Calculated properties

Within r²SCAN+U, monoclinic Fe2O3 (C2/m) is found to have a site magnetic moment (max.) of 3.99 μ_B. Measurements on Fe2O3 (R-3c) find an ordered moment of 4.6 μB (for Fe). tetragonal CaMgSb (I4/mmm) was studied in r²SCAN, where its E_form equals -0.9 eV atom⁻¹. Within r²SCAN, ScReZn (Cmcm) is found to have a mean atomic volume of 17 Å³ per atom. half-Heusler TiCoSn was studied in r²SCAN, where its site magnetic moment (max.) equals 1.01 μ_B, its magnetization equals 0.00 T, its absolute DOS spin polarization at EF equals 0.0 % and its energy of the lowest non-ferromagnetic order relative to the ferromagnetic state equals -21 meV per magnetic atom. Experimentally, it has a saturation moment per atom of 0.119 μB (C1_b half-Heusler). monoclinic MnO(OH)2 (Cc) was studied in r²SCAN+U+rVV10, where its E_form equals -1.4 eV atom⁻¹. Within r²SCAN, 1T-SnSe2 (P-3m1) is found to have an electronic dielectric permittivity εel (r2SCAN meta-GGA) of 9.21. As measured, SnSe2 (P-3m1) has an electronic permittivity of 10.7 (in the basal plane). Within r²SCAN+U, K2Tl2Ni3Cl10 (I4/mmm) is found to have a magnetic moment per atom of 0.0 Bohr magnetons per atom. orthorhombic Rb3Ni6S8 (Amm2) was studied in r²SCAN+rVV10, where its E_form equals -0.8 eV atom⁻¹. Mn5O8(OH)2 (Cm) was studied in PET-OMat, where its thermal pressure coefficient at 300 K from a machine-learning potential equals 3.28 MPa/K. trigonal YCu2As2 (P-3m1) was studied in r²SCAN, where its E_form equals -0.7 eV atom⁻¹. Within r²SCAN, tetragonal CaBeGe (P4/nmm) is found to have a modulus of elasticity in shear of 48.2 GPa and an E-modulus of 115 GPa. trigonal MnCr2CN2 (P3m1) was studied in PBE, where its bulk modulus B0 equals 354 GPa. NaCuMn3Se4 (Cmme) was studied in r²SCAN, where its calculated minimum direct band gap equals 1.26 eV. Within PBE, tetragonal YCl2 (I4/mmm) is found to have a crystallographic density Dx of 3.28 g/cm³, an energy relative to competing phases of 149 meV per atom, an E_coh of 4.31 eV atom⁻¹ and a total DOS at the Fermi energy of 0.26 per eV per atom. Within PBE, rock-salt ZrN (Fm-3m) is found to have a magnetic moment per atom of 0.0 Bohr magnetons per atom. Within HSE06, monoclinic CuScTe2 (C2/m) is found to have a calculated band gap Eg of 0.8 eV.